First-principles data

Within r2SCAN, AgFeO₄ (I4̄) is found to have a magnetic moment per atom of 0.2 Bohr magnetons per atom.
Within PBEsol, Mn3Pt4Ni (Cmmm) (+3.6% uniaxial strain along [100]) is found to have an a-axis lattice constant of 7.626 Å, a b-axis lattice constant of 7.613 Å, a c lattice constant of 3.797 Å, a volumetric mass density of 15.12 g/cc, an average distance from each atom to its closest neighbor of 2.680 Å and a min. Mn–1NN distance of 2.673 Å.
diamond-cubic germanium was studied in GFN1-xTB (tight binding), where its mean atomic volume equals 24 Å3/atom. In experiments on Ge (Fd-3m), the volume is 22.63 Å³/atom (diffraction).
Within r2SCAN, Cd₂CuV (P4/mmm) (at the lattice parameters of VCuGa₂) is found to have an electronic density of states near the Fermi level (within about 0.2 eV) of 0.448 states/eV per atom, a Fermi velocity averaged over the Fermi surface of 3.780 10⁵ m/s, a spin polarization near the Fermi level of -63.70 % and a largest local magnetic moment (spin contribution) of 1.844 μB.
Within PBEsol+SOC, PtVHf₂ (P4/mmm) is found to have an electronic density of states near the Fermi level (within about 0.2 eV) of 1.046 states/eV per atom and a Fermi velocity averaged over the Fermi surface of 3.364 10⁵ m/s.
Al₅Ni₂Ti (I4/mmm) was studied in SG4, where its K0 equals 132 GPa.
Within r2SCAN, Fe₆B₃N₂ (R3̄m) (at 6 gigapascals) (remark: doubtful) is found to have a mean atomic volume of 10 Å3/atom.
MnCuRbTe₂ (I4̄m2) (+1.2% axial strain in the [001] direction) was studied in HSE12s, where its magnetic moment per atom equals 1.0 Bohr magnetons per atom.
Within r2SCAN, WZr₈ (I4/mmm) is found to have an electronic density of states near the Fermi level (within about 0.2 eV) of 1.532 states/eV per atom.
Within PBEsol, PtK₂I₃Br (Amm2) (remark: doubtful) is found to have a hole conductivity effective mass (directional harmonic mean) of 2.176 m_0.
ZnTi₂Br₄ (C2/m) (at the lattice parameters of Ti₂HgBr₄) was studied in HSE06, where its calculated min. direct gap equals 0.724 eV.
Al₃Au₅ (Cmmm) was studied in PBEsol, where its formation enthalpy equals -0.3 eV per atom.
C5Cl3MnO5Sn (P21/c) (+1% biaxial strain in the (001) plane) was studied in r²SCAN+rVV10, where its effective mass of electrons equals 1.88 m_0.
Within PET-MAD-S 1.6 (machine-learned potential), IrCoW₂ (Pmma) ((010)-plane biaxial strain: -2.25%) is found to have an energy difference ΔE with respect to the unstrained lattice of 28.16 meV per atom and a mean biaxial stress (tension positive) of -14.85 GPa.
Si4Ge3Sn (Pmm2) (+1.5% biaxial strain in the (010) plane) was studied in PBEsol, where its mean atomic volume equals 23 Å3/atom.
Cd₂ZnBe₂SSe₄ (Cm) (ordering with Cm symmetry, 67% of pairs unlike) was studied in HSE06, where its calculated E_gap equals 2.5 eV.